First-principles data

Compound, Symmetry, Functional, Result, experimental value
tetragonal Sc2WRh5B2, P4/mbm, DFT-r2SCAN, "electrons per atom (filled shells, Sc 3d) 1.7; band centre from the Fermi level (filled shells, Sc 3d) -3.14 eV; electrons per atom (filled shells, W 5d) 4.8; band centre from the Fermi level (filled shells, W 5d) -3.18 eV; electrons per atom (filled shells, Rh 4d) 8.2; band centre from the Fermi level (filled shells, Rh 4d) -3.70 eV", -
rhombohedral Zr3Co8Zn, R3m, DFT-r2SCAN, mean Bader charge (Zr) 1.48 e; mean Bader charge (Co) -0.55 e; mean Bader charge (Zn) 0.00 e, -
BaAgIn2Ge, I4mm, DFT-r2SCAN, states at the Fermi level 0.21 per eV per atom, -
monoclinic C6H14O6, P2_1, r2SCAN+rVV10, volume 7.3 Å³ per atom, "volume = 7.64 Å³/atom (100 K, diffraction)"
monoclinic CsTc3Se4Br2, P2_1/c, DFT-HSE06, calculated least direct gap 1.78 eV; calculated band gap with spin-orbit coupling 1.53 eV, -
orthorhombic CaCu6Au6, Immm, DFT-r2SCAN, interband ε2 (3 eV) 8.8; interband ε2 (5 eV) 4.4, -
Cs2RbHgH5, I4/mcm, DFT-r2SCAN, "electrons per atom (filled shells, Cs 5p) 6.0; band centre from the valence band top (filled shells, Cs 5p) -8.37 eV; electrons per atom (filled shells, Rb 4p) 6.0; band centre from the valence band top (filled shells, Rb 4p) -11.31 eV; electrons per atom (filled shells, Hg 5d) 9.9; band centre from the valence band top (filled shells, Hg 5d) -6.41 eV", -
hexagonal Mg3RuAg2In3, P-62m, DFT-r2SCAN, states at the Fermi level per eV per atom of its element (Ru 4d) 1.04; states at the Fermi level per eV per atom of its element (Ag 4d) 0.031; states at the Fermi level per eV per atom of its element (In 5s) 0.096; states at the Fermi level per eV per atom of its element (In 5p) 0.46, -
orthorhombic LuPdGa2, Cmcm, DFT-r2SCAN, "electrons per atom (filled shells, Ga 4s) 1.0; band centre from the Fermi level (filled shells, Ga 4s) -6.87 eV; electrons per atom (filled shells, Ga 4p) 2.3; band centre from the Fermi level (filled shells, Ga 4p) -3.12 eV", -
Ti6GeBi2, P-62m, DFT-r2SCAN, states at Fermi level with spin-orbit coupling 0.59 per eV per atom, -
Na5AuCl4, I4/mmm, r2SCAN+rVV10, mean electron effective mass 0.48 electron masses, -
monoclinic Y6Ge3SeS2, C2/m, DFT-r2SCAN, "band centre from the Fermi level (filled shells, Se 4p) -4.18 eV; electrons per atom (filled shells, S 3p) 4.8; band centre from the Fermi level (filled shells, S 3p) -4.36 eV", -
hexagonal Ti5Sn3As, P6_3/mcm, DFT-r2SCAN, states at Fermi level with spin-orbit coupling 0.51 per eV per atom, -
Yb3SiO, Pnma, DFT-r2SCAN, nearest neighbours (Yb–O) 2.35 Å; nearest neighbours (Yb–Si) 2.94 Å, -
Mn2RuSi, F-43m, r2SCAN + SOC, magnetic anisotropy constant 1.58 MJ/m³; magnetic anisotropy energy 0.25 meV per magnetic atom, -
hexagonal TiPtZn, P6_3/mmc, DFT-r2SCAN, reflectance (450 nm) 55 %; reflectance (550 nm) 63 %; reflectance (633 nm) 62 %; reflectance (650 nm) 61 %, -